Computed values

formula, symmetry, case, method, remark, result, experimental value
gallium sesquioxide, "Ia-3, cubic", -, DFT-HSE06, -, theoretical minimum direct energy gap 4.45 eV; theoretical band gap with SOC 4.33 eV; ρ 6.27 g/cm3; formation energy with respect to competing phases 40 meV atom⁻¹, "Ga2O3 (C2/m): band gap = 4.9 eV (direct); Ga2O3 (α (corundum type), R-3c): density = 6.4762 g/cm³ (297 K, X-ray density); Ga2O3 (β, C2/m): smallest direct gap = 4.9 eV (ARPES)"
ZrTaRu2, "P4/mmm, tetragonal", -, DFT-r2SCAN, -, formation energy from the elements -0.53 eV atom⁻¹, -
calcium titanium trioxide, "R3c, rhombohedral", -, DFT-r2SCAN, -, theoretical Eg 3.22 eV, "CaTiO3 (orthorhombic, Pnma): band gap = 3.6 eV"
ScMgNi, "Cmcm, orthorhombic", "(010) slab, non-spin-polarized", DFT-r2SCAN, -, surface energy per unit area 0.84 J/m², -
SbAs2Se6, "C2/c, monoclinic", -, DFT-HSE06, -, theoretical Eg 0.00 eV, -
Cu18Sc17VO36, P-3m1, -, r²SCANh, -, formation energy from the elements -2.60 eV atom⁻¹, -
LuWO4, "P-1, triclinic", -, DFT-HSE06, -, theoretical Eg 2.04 eV, -
schreibersite (triiron phosphide), -, -, DFT-r2SCAN, -, maximum local moment m_max 2.66 μB; magnetization 1.79 T; unsigned degree of spin polarisation at EF 36 %; energy of the lowest non-ferromagnetic order relative to the ferromagnetic state 49 meV per magnetic atom, "ordered moment = 2.12 μB (Fe3P type, for Fe, Fe(I) site, neutron diffraction), saturation magnetisation = 1.19 T (tetragonal, 293 K)"
HoAsSe, "Pnma, orthorhombic", (100) slab, r²SCAN+rVV10, 4f levels left out, ionization energy 5.87 eV, -
YHf2N3, "P-3m1, trigonal", dilute Mo impurity, DFT-r2SCAN, -, Mo solution energy E_sol 1.38 eV; solution energy of Mo referenced to its chemical potential at saturation 1.53 eV; volume change per Mo solute atom -2.4 Å^3, -
CuAl5, "P4/mmm, tetragonal", -, DFT-r2SCAN, -, ρ 3.65 g/cm3; formation energy with respect to competing phases 50 meV atom⁻¹; cohesion energy 3.70 eV atom⁻¹; density of states at the Fermi energy 0.35 per eV per atom, -
Ba3Rh7B2, "R-3m, rhombohedral", -, DFT-r2SCAN, -, magnetic moment per atom 0.00 Bohr magnetons per atom, -
NiZnGa4, "I4/mcm, tetragonal", -, r²SCAN+rVV10, -, B0 102 GPa, -
NaCu9Ge4, "I4/mcm, tetragonal", -, DFT-r2SCAN, -, theoretical Eg 0.00 eV, -
Al2GeTe, "I-42d, tetragonal", -, DD-r²SCANH with spin-orbit coupling, -, theoretical Eg 1.60 eV, -
hexagonal close-packed thulium, -, (20-21) slab, DFT-r2SCAN, -, work function φ 3.34 eV, "Tm (P63/mmc): work function = 3.1 eV (polycrystal, experimental value quoted from Rare Earth Metals and Alloys)"